First-principles data

TaNb2C3 in P-3m1, constrained to the TaNb2N3 lattice / revPBE / density of states within about 0.2 eV of the Fermi energy: 0.326 states/eV per atom
yttrium orthoaluminate in Imma, +1.5% axial strain along [001] at fixed cross-section / PBE / me*: 0.82 m0
TiVC in P3m1 / PBEsol / cell volume per atom: 12 Å3/atom
CdHgCa2S4 in P3m1 / PBE+D3 / enthalpy of formation: -1.2 eV per atom
MoSi2C3 in P3m1 / RPBE (remark: doubtful: the average over energy may be far from the value at the Fermi level itself, and can even change the other way) / density of states within about 0.4 eV of the Fermi energy: 0.342 states/eV per atom
rock-salt NbC in Fm-3m / LDA (remark: without LO-TO splitting) / highest phonon wavenumber at q = 0 (without LO–TO splitting): 543 cm⁻¹; vs observed: zone-centre TO phonon 17 THz (zone-centre optical mode, TO and LO not distinguished)
gamma-In2S3 in P-3m1 / PBE+D3(BJ) / a-axis lattice constant: 3.808 Å / c-axis length: 8.955 Å / ρ: 4.812 g/cm^3 / mean nearest-neighbour distance: 2.581 Å / minimum first-shell distance around S: 2.520 Å / distance from S to its farthest first-shell neighbor: 2.828 Å; vs observed: a = 3.8, c = 9.04 Å (γ, high-temperature modification), density 4.8 g/cm³ (γ, layered, stabilised with Sb)
CoPtNi2 in R-3m / PBEsol / enthalpy of formation: 0.0 eV per atom
InGaS2, free-standing 2D crystal, under an in-plane biaxial strain of +3% / HSE06@PBE (remark: doubtful) / EA: 4.5 eV
Pr2Ni7P4 in Pmn21 / PBE / a-axis lattice constant: 3.768 Å / b-axis length: 9.259 Å / c-axis length: 10.48 Å; vs observed: a = 3.773, b = 9.239, c = 10.434 Å (diffraction, on the paper's own axes)
Mn6Pt5Ni in Pmmm / SCAN (remark: doubtful: it includes the strain energy of another functional's geometry) / enthalpy of formation: -0.6 eV per atom
InAl5N3P3 in P3m1 / PET-OMAD-S (machine-learned potential) / enthalpy of formation: -0.5 eV per atom
BeY2P2S in P-6m2 / SevenNet-0 (machine-learned potential) / elastic stiffness constant C11: 68.15 GPa / elastic stiffness constant C12: 35.68 GPa / elastic stiffness constant C13: 49.57 GPa / elastic stiffness constant C33: 159.1 GPa / elastic stiffness constant C44: -31.47 GPa
InGaAlP3 in P3m1 / PW91 / computed direct band gap: 1.003 eV
Ge5Si2C in P3m1, -3% uniaxial strain along [11-20] / PBEsol (remark: doubtful) / density of states within about 0.2 eV of the Fermi energy: 0.095 states/eV per atom
Mn3Co4 in R-3m / LDA / cell volume per atom: 10 Å3/atom
RuVO3 in R3c / PBE / a-axis lattice constant: 4.860 Å / c-axis length: 14.87 Å / ρ: 6.548 g/cm^3 / mean nearest-neighbour distance: 1.955 Å
potassium iodide, free-standing 2D crystal, constrained to the TlI lattice / HSEsol / computed direct band gap: 5.109 eV
WMo3Se8 in Pmm2, -0.75% equibiaxial strain in (010) / optB88-vdW / hole effective mass (harmonic mean over directions): 1.016 m0 / strain energy: 1.587 meV per atom / half-trace of the in-plane stress tensor (compression negative): -1.575 GPa
Ca2AsF in P-3m1 / PET-MAD-S 1.6 (machine-learned potential) / elastic stiffness constant C11: 80.92 GPa / elastic stiffness constant C12: 16.66 GPa / elastic stiffness constant C13: 3.46 GPa / elastic stiffness constant C33: 95.91 GPa / elastic stiffness constant C44: -19.34 GPa
Pb3HgMgTe5 in R3m / revPBE (remark: doubtful: the gap is so narrow that the bands may be crossed or inverted) / computed band gap Eg: 0.1 eV
NbMo in Pm-3m / LAK / cell volume per atom: 17 Å3/atom
Ru2Ag2AlAs in P4mm / PET-OMAD-S (machine-learned potential) (remark: without LO-TO splitting) / highest phonon wavenumber at q = 0 (without LO–TO splitting): 338 cm⁻¹
iron vanadate in F222, constrained to the FeNbO4 lattice / PBEsol / magnetic moment per atom: 0.0 Bohr magnetons per atom